r2SCAN gives GdY2Ni9 (R-3m, #166) a V/N of 14.2 Å³/atom.

r2SCAN predicts that La2CdO2 (I4/mmm, #139) has a V/N of 23.0 Å³/atom.

HSE06 gives SrSi6N8 (Imm2) a V/N of 11.7 Å³/atom. Measurements on SrSi6N8 (Imm2) find a volume of 11.64 Å³/atom (diffraction).

r²SCAN+rVV10 gives Bi2O2S (Pnnm, #58) a V/N of 17.7 Å³/atom.